formula & symmetry & functional & atomic volume [Å3/atom] & experiment \\
\hline
Cs4Al3Cl13 & R3 & r2SCAN+rVV10 & 35.4 & - \\
Li$_{2}$CoGeO$_{4}$ & Pc, no. 7 & r2SCAN+U & 10.9 & - \\
YPtBi & F-43m & DFT (r2SCAN) & 25.1 & - \\
NaCu2GeO4 & I-42m & DFT (r2SCAN) & 11.2 & - \\
Cs$_{3}$Bi$_{2}$I$_{6}$Cl$_{3}$ & P$\bar{3}$m1, no. 164 & DFT (r2SCAN) & 43.5 & - \\
actinium scandium telluride Ac$_{3}$ScTe$_{6}$ & R$\bar{3}$c, no. 167 & r2SCAN+D4 & 34.5 & - \\
Ca2MnN2 & I4/mmm & r2SCAN+rVV10 & 15.8 & - \\
nickel palladium gold oxide Ni$_{2}$Pd$_{3}$Au$_{2}$O$_{8}$ & P$\bar{1}$, no. 2 & r2SCAN+U & 13.8 & - \\
CoO2 & I-42d & r2SCAN+U & 19.1 & CoO2 (Cm): volume = 10.12 Å³/atom (diffraction) \\
PO$_{2}$ & R3, no. 146 & r2SCAN+D4 & 14.1 & - \\
Ba4Cu3Ge20 & Pm-3n & DFT (r2SCAN) & 22.6 & volume = 22.53 Å³/atom (diffraction) \\
perovskite BaZrS3 & Pnma & DFT (r2SCAN) & 24.8 & - \\
manganese ruthenium phosphide MnRuP & P4/nmm, no. 129 & r2SCAN+rVV10 & 14.4 & - \\
sodium bismuth oxide NaBiO$_{2}$ & Pm, no. 6 & rev-vdW-DF2 & 15.3 & NaBiO2 (C2/c): volume = 15.60 Å³/atom (diffraction) \\
lutetium iridium silicide Lu$_{2}$Ir$_{3}$Si$_{5}$ & Ibam, no. 72 & DFT (r2SCAN) & 16.1 & - \\
BiBO$_{3}$ & R$\bar{3}$c, no. 167 & r2SCAN+rVV10 & 12.9 & BiBO3 (P21/c): volume = 13.07 Å³/atom (diffraction) \\
HBO$_{2}$ & P2$_{1}$, no. 4 & r2SCAN+rVV10 & 6.3 & HBO2 (P21/c): volume = 8.79 Å³/atom (183 K, diffraction) \\
Ti3PtN & Pm-3m & DFT (r2SCAN) & 13.6 & - \\
ErHCl & R$\bar{3}$m, no. 166 & rev-vdW-DF2 & 17.6 & volume = 17.95 Å³/atom (diffraction) \\
ThCs2I6 & Fm-3m, no. 225 & DFT (PBE) & 52.5 & - \\
LiCu3O3 & P4/nmm & DFT (r2SCAN) & 9.9 & - \\
RbC$_{4}$PO$_{3}$ & P1, no. 1 & r2SCAN+rVV10 & 13.7 & - \\
EuGa2 & Imma & DFT (r2SCAN) & 21.9 & volume = 22.55 Å³/atom (293 K, diffraction) \\
BeCO$_{3}$ & I4$_{1}$/acd, no. 142 & DFT (r2SCAN) & 10.3 & - \\
iron oxide Fe$_{2}$O$_{3}$ & Imma, no. 74 & hybrid DFT (HSE06) & 10.9 & Fe2O3 (R-3c): volume = 10.09 Å³/atom (diffraction) \\
strontium yttrium tantalum oxide Sr$_{2}$YTaO$_{6}$ & Fm$\bar{3}$m, no. 225 & r2SCANh & 14.4 & Sr2YTaO6 (P21/c): volume = 14.04 Å³/atom (293 K, diffraction) \\
sodium iron oxide Na$_{3}$Fe$_{4}$O$_{8}$ & C2/m, no. 12 & DFT (r2SCAN) & 11.1 & - \\
Ca2ZnWO6 & R3 & hybrid DFT (HSE06) & 12.0 & - \\
calcium manganese antimonide CaMn$_{2}$Sb$_{2}$ & I4/mmm, no. 139 & r2SCAN+rVV10 & 24.6 & - \\
EuNi4B & P6/mmm & DFT (r2SCAN) & 12.5 & - \\
Y$_{5}$Si$_{3}$Te$_{12}$ & P2/m, no. 10 & r2SCAN+rVV10 & 33.8 & - \\
WIBr2 & Cmcm & r2SCAN+U+rVV10 & 32.5 & - \\